{"formula": "Al5Co3Ni2", "sg": "Cmmm, no. 65", "xc": "GGA-PBE", "ΔE_f [eV atom⁻¹]": -0.6}
{"formula": "HfCo2", "sg": "Fd-3m", "lab value": "volume 13.68 Å³/atom (diffraction)", "xc": "r²SCAN", "cell volume per atom [Å³ per atom]": 13}
{"formula": "BiVTe3", "case": "isolated sheet", "xc": "LDA", "remark": "doubtful", "work function φ [eV]": 4.2}
{"formula": "lanthanum lutetium oxide (LaLuO3)", "sg": "P3m1, no. 156", "case": "biaxially strained by +1% in the (0001) plane", "xc": "PET-OMat-S (machine-learned potential)", "E_strained − E_unstrained [meV/atom]": 2.313, "avg. in-plane stress (+ = tension) [GPa]": 2.500}
{"formula": "bct tin", "sg": "I4/mmm, no. 139", "case": "ε_[100] = -2.4%, uniaxial", "lab value": "unstrained Sn (I4/mmm): volume 29.51 Å³/atom (diffraction)", "xc": "AM05", "cell volume per atom [Å³ per atom]": 26}
{"formula": "Sr2HfTiO6", "sg": "Amm2", "case": "+1.5% biaxial strain in the (100) plane", "xc": "GGA-PBE", "E_strained − E_unstrained [meV/atom]": 4.125, "avg. in-plane stress (+ = tension) [GPa]": 3.126}
{"formula": "Pb6SSe3Te2", "sg": "P3m1, no. 156", "xc": "RPBE", "ΔE_f [eV atom⁻¹]": -0.5}
{"formula": "Be3MgO4", "sg": "I-42m", "xc": "GGA-PBE", "remark": "doubtful", "hole effective mass (harmonic mean over directions) [m_e]": 1.102}
{"formula": "ZrSiC2", "sg": "Cm, no. 8", "case": "ε_[001] = -2%, uniaxial", "xc": "GGA-PBE", "lattice constant a [angstrom]": 27.29, "lattice constant b [angstrom]": 3.264, "unit cell dimension c [angstrom]": 5.451, "density [g/cm3]": 4.902, "⟨d_NN⟩ [angstrom]": 1.986, "shortest center-to-vertex distance in the Si coordination polyhedron [angstrom]": 1.799}
{"formula": "Pb2TiSiO6", "sg": "Fm-3m, no. 225", "xc": "GGA-PBEsol", "computed energy band gap [eV]": 1.7}
{"formula": "Ga2PBr", "sg": "R3m", "xc": "PET-OMAD-S+D3(BJ) (machine-learned potential)", "lowest ω_opt(Γ) (< 0 if imaginary) [cm-1]": 41.61}
{"formula": "HfMg", "sg": "Cmcm, no. 63", "xc": "GGA-PBE", "near-Fermi-level density of states (DOS, window half-width ≈ 0.2 eV) [states/eV per atom]": 1.124, "mean magnitude of the group velocity on the Fermi surface [10⁵ m/s]": 2.688}
{"formula": "ZrNb7N8", "sg": "Cmmm, no. 65", "xc": "r²SCAN", "near-Fermi-level density of states (DOS, window half-width ≈ 0.4 eV) [states/eV per atom]": 0.430}
{"formula": "Mg2HfTiO6", "sg": "Pmm2, no. 25", "xc": "GGA-PBE", "density [g/cm3]": 4.537, "⟨d_NN⟩ [angstrom]": 1.930, "lattice constant a [angstrom]": 3.830, "lattice constant b [angstrom]": 7.613, "unit cell dimension c [angstrom]": 4.656, "average distance from the Mg site to its 4 nearest neighbors [angstrom]": 2.088}
{"formula": "Ba5P4", "sg": "Pnma", "case": "+0.8% uniaxial strain along [001]", "xc": "B3LYP", "computed smallest direct gap [eV]": 2.349}
{"formula": "Mg2TiGeO6", "sg": "R3, no. 146", "xc": "GGA-PBE", "hole effective mass (harmonic mean over directions) [m_e]": 1.633}